First-principles data

r2SCANh gives SrSn$_{2}$Se$_{4}$ (strontium tin selenide) (Fdd2, No. 43) (on the r2SCAN+rVV10 structure) (remark: it relaxed far from the starting structure) a calculated lowest direct bandgap of 2.00 eV.
DD-r2SCANH with spin-orbit coupling gives Y$_{3}$Sc$_{2}$Al$_{3}$O$_{12}$ (yttrium scandium aluminum oxide) (Ia$\bar{3}$d, No. 230) (on the r2SCAN structure) a calculated lowest direct bandgap of 7.44 eV. Experimentally, Y3Sc2Al3O12 (Ia-3d) has a band gap of 6.0 eV (garnet, 298 K).
DD-RSH-CAM with spin-orbit coupling gives Y3Ga5O12 (Ia-3d) (on the r2SCAN structure) a calculated lowest direct bandgap of 6.78 eV. Experimentally, it has an optical gap of 5.93 eV (8 K, host exciton peak).
GLLB-SC gives spinel ZnFe$_{2}$O$_{4}$ (Fd$\bar{3}$m, No. 227) (on the r2SCAN+U structure) a calculated lowest direct bandgap of 4.58 eV. In the lab, it shows a smallest direct gap of 2.33 eV (spinel, ceramic, optical, partially inverted spinel, diffuse reflectance).
HSE predicts that Cs$_{3}$Bi$_{2}$Br$_{9}$ (cesium bismuth bromide) (P$\bar{3}$m1, No. 164) (on the r2SCAN+rVV10 structure) has a calculated lowest direct bandgap of 3.15 eV. As measured, it has a band gap of 2.54 eV (undoped).
r2SCAN0 gives CuSe$_{3}$Br (Pmna, No. 53) a calculated lowest direct bandgap of 3.19 eV.
HSE gives CaWO$_{4}$ (calcium tungsten oxide) (I4$_{1}$/a, No. 88) (on the r2SCAN structure) a calculated lowest direct bandgap of 5.70 eV.
DD-r2SCANH with spin-orbit coupling predicts that wurtzite GaN (on the r2SCAN structure) has a calculated lowest direct bandgap of 3.68 eV. Experiment gives it a band gap of 3.39 eV (bulk).
DD-r2SCANH with spin-orbit coupling predicts that PbVO2(SeO3)F (Pbca) (on the r2SCAN structure) has a calculated lowest direct bandgap of 4.88 eV.
PBE0 predicts that mullite-type Bi$_{2}$Fe$_{4}$O$_{9}$ (on the r2SCAN+U structure) has a calculated lowest direct bandgap of 4.37 eV. In experiments on Bi2Fe4O9 (Pbam), the smallest direct gap is 2.8 eV (film, optical).
LC-ωPBE predicts that InPS$_{4}$ (I$\bar{4}$, No. 82) (on the r2SCAN structure) has a calculated lowest direct bandgap of 8.77 eV. Measurements on it find a band gap of 3.44 eV.
DD-RSH-CAM with spin-orbit coupling gives orthorhombic Ba$_{2}$SiO$_{4}$ (Pnma, No. 62) (on the r2SCAN structure) a calculated lowest direct bandgap of 8.17 eV.